DFT results

Be2Cd4SeTe5 (Pmm2) was studied in DFT-PBEsol, where its ρ_calc equals 5.680 g cm⁻³, its average nearest-neighbor distance ⟨d_NN⟩ equals 2.603 Å, its unit-cell parameter a equals 4.289 Å, its b-axis lattice constant equals 4.289 Å, its c-axis length equals 18.83 Å and its average nearest-neighbor distance at the 4-coordinate Be site equals 2.496 Å.

A 2D slab of PbSe (-1% uniaxial strain in its plane, at right angles to a shortest lattice vector) was studied in rVV10, where its E_vac − E_CBM equals 3.47 eV.

Within DFT (LDA), AlSiGeTaO8 (#119) is found to have an average electron effective mass of 0.90 m_0.

As measured, FeGe (P213) has a net moment of 0.5 μB/atom (on a bulk sample). hexagonal FeGe (#191) was studied in DFT-PBE, where its net spin moment equals 0.69 μB per atom.

Within DFT (LDA), InGa5As3Bi3 (#156) (on the lattice of InGa5As3Sb3) is found to have an average nearest-neighbor distance ⟨d_NN⟩ of 2.508 Å and an average nearest-neighbor distance at the 4-coordinate Bi site of 2.620 Å.

Within DFT-PBE, Fe3AsO7 (#160) (no spin) is found to have a unit-cell parameter a of 7.971 Å, a c-axis length of 6.689 Å, a ρ_calc of 4.798 g cm⁻³ and an average nearest-neighbor distance ⟨d_NN⟩ of 1.784 Å.

ScVBi2O6 (#15) was studied in DFT-r2SCAN, where its net spin moment equals 0.20 μB per atom.

rock-salt GeC (Fm-3m) was studied in revPBE, where its average v_F equals 7.109 10⁵ m/s.

HfZr3O8 (#121) (+1.6% biaxial strain in the (110) plane, other dimensions held) was studied in DFT-PBE (remark: doubtful), where its hole effective mass (harmonic mean over directions) equals 1.415 m_0.

CsLuC2O6 (#15) (-2% uniaxial strain along [100]) was studied in r2SCAN+D4, where its average electron effective mass equals 1.06 m_0.

Within PET-OMAD-S (machine-learned potential), GeSi5 (#156) (-2% uniaxial strain along [0001]) is found to have a strain-induced change in total energy of 3.644 meV per atom and a uniaxial stress σ (positive in tension) of -2.884 GPa.

Within PET-MAD-S 1.6 (machine-learned potential), Zn2SnGeN4 (#7) (+0.75% uniaxial strain along [001]) is found to have a strain-induced change in total energy of 0.448 meV per atom and a uniaxial stress σ (positive in tension) of 1.617 GPa.